Within DFT-HSE06, a neutral Fe-on-Al antisite (site 3 of 3) in FeIr4Al3 in P4/mmm (32-atom cell, from the pure elements) (remark: doubtful: it includes the strain energy of another functional's geometry) is found to have a formation energy of 1.5 eV. Within DFT-HSE06, Na substituting for Li in LiUO3 in R3c (1 in 8) (remark: doubtful: it includes the strain energy of another functional's geometry) is found to have a substitution energy of 0.7 eV. Within DFT-HSE06, W substituting for Zr (site 1 of 2) in Hf2Zr2NbN5 in C2 (1 in 6) is found to have a substitution energy of 3.8 eV. Within DFT-r2SCAN, a neutral N interstitial in Hf2Ga2Al in Fdd2 (30-atom cell) is found to have a density of states within about 0.4 eV of the Fermi level of 0.373 states/eV per atom. Within DFT-r2SCAN, SrNiCuSi in R3m, No. 160 is found to have a volume of 19 Å³/atom. YTaNbGe2 in F222 was studied in DFT-r2SCAN, where its density equals 8.679 g/cm³, its mean distance to the nearest neighbour equals 2.678 Å, its mean distance from Ta to its 8 nearest neighbours equals 2.762 Å and its mean distance from Nb to its 8 nearest neighbours equals 2.762 Å. Within DFT-r2SCAN, the (001) facet of CaLa2Ni4Ga2 in C2/m, No. 12 (8.0 Å thick) is found to have a density of states within about 0.2 eV of the Fermi level of 0.587 states/eV per atom. Within r2SCAN+D3(BJ)-ATM, the (110) facet of HfTiNbPd in P4mm, No. 99 (9.2 Å thick) is found to have a surface energy of 2.3 J/m2. Mg at the Ag position (Mg(Ag)) in AgNiTe2 in R-3m, No. 166 (on 1 of 7 sublattice sites) was studied in PET-OMat-S (machine-learned potential), where its substitution energy equals -0.9 eV. SrCo2N2 in I4/mcm, No. 140 was studied in PET-OMat-S (machine-learned potential), where its formation energy equals -0.4 eV/atom. Within rVV10, neutral H at an interstitial site (H(i)) in BaPtBi in P-6m2, No. 187 (cell size N_atoms = 24) is found to have a density of states within about 0.4 eV of the Fermi level of 0.639 states/eV per atom. In the lab, In0.75Ga0.25P (P63mc) shows a band gap of 1.6 eV (nanostructure, 10 K, photoluminescence assigned to band-to-band emission). Within DFT-HSE06, the (100) surface of In3GaP4 in I-42m (8.7 Å film) is found to have a theoretical band gap of 1.6 eV. Within r2SCAN-L, KLi6IrO6 in R-3m, No. 166 is found to have a density of states within about 0.4 eV of the Fermi level of 0.268 states/eV per atom, a spin polarisation near the Fermi level of -88.56 % and a largest spin moment on one atom of 1.124 μB. Within DFT (LDA), the (100) facet of InGa2Al3P6 in C2, No. 5 (11.7 Å thick) is found to have an electron affinity of 4.5 eV. Within SG4, the (100) facet of Hg3STe2 in Cmc2_1, No. 36 (6.7 Å thick) is found to have an ionization energy of 5.3 eV. Cd2MgZnTe4 in Amm2, No. 38 was studied in DFT-r2SCAN, where its volume equals 33 Å³/atom. Within DFT-PBEsol, SrLa3LiMg in I4/mmm, No. 139 is found to have a volume of 34 Å³/atom. Within DFT-HSE06, the (100) surface of Ga5P3As2 in Imm2 (5.9 Å film) is found to have a surface energy of 0.8 J/m2. As at the Si position (As(Si)) in Mn2AlSi in P4/mmm, No. 123 (on 1 of 8 sublattice sites) was studied in DFT-HSE06 (remark: doubtful: it includes the strain energy of another functional's geometry), where its substitution energy equals 0.8 eV. The (110) facet of WRh in P4/mmm, No. 123 (9.7 Å thick) was studied in DFT-PBEsol, where its work function equals 4.7 eV. A neutral Zn-on-Pd antisite (site 3 of 3) in Ba2Pd4Zn3Ga in P-4m2 (30-atom cell, from the pure elements) was studied in DFT-HSE06 (remark: doubtful: it includes the strain energy of another functional's geometry), where its formation energy equals 1.4 eV. The (10-10) facet of BaLa2Se3 in P-3m1, No. 164 (15.0 Å thick) was studied in HSE12, where its work function equals 3.4 eV. Within DFT-HSE06, the (11-20) surface of CdHgS2 in P3m1 (10.4 Å film) is found to have an electron affinity of 4.2 eV. Within PBEsol+DMFT, Cr at the Si position (Cr(Si)) in Ag2ZnSiO4 in Pc, No. 7 (on 1 of 4 sublattice sites) is found to have a largest lasting moment of a d shell in the paramagnet of 1.852 μB and a largest instantaneous moment of a d shell of 2.231 μB. Within DFT-HSE06, Sn substituting for Al (site 1 of 2) in Zn3Al2Se6 in R3 (1 in 8) (remark: doubtful) is found to have a theoretical widest gap near the Fermi level of 0.958 eV. The (10-10) surface of C14 TiZn2 in P63/mmc (8.6 Å film) was studied in DFT-PBEsol, where its density of states within about 0.2 eV of the Fermi level equals 0.614 states/eV per atom, its spin polarisation near the Fermi level equals 3.21 % and its largest spin moment on one atom equals 1.030 μB. Within rVV10, a two-dimensional structure of AuHS in Aem2, No. 39 (2-layer slab) is found to have an electron affinity of 3.0 eV. Within EV93, La at the Y position (La(Y)) in BaYF5 in C2/c, No. 15 (on 1 of 4 sublattice sites) is found to have a theoretical widest gap near the Fermi level of 6.754 eV and a theoretical gap between filled and empty levels of 6.754 eV. A (10-11) thin film of Na2Li2PbSb2 (slab thickness of about 8 Å, indexed in the ordered cell, Li atoms nearest the surface replaced with Ag) was studied in DFT-r2SCAN, where its ionization energy equals 4.0 eV. Within r2SCAN+D3(BJ), a neutral S-on-Se antisite (site 2 of 4) in TaPt2S2Se4 in P3m1 (36-atom cell) is found to have a density of states within about 0.4 eV of the Fermi level of 0.234 states/eV per atom. Within DFT-r2SCAN, the (100) surface of Ti4MoIr3 in I4/mmm (4.4 Å film) is found to have a surface energy of 2.3 J/m2. Sc3PdPt2Sn3 in P-62m was studied in WC, where its volume equals 19 Å³/atom.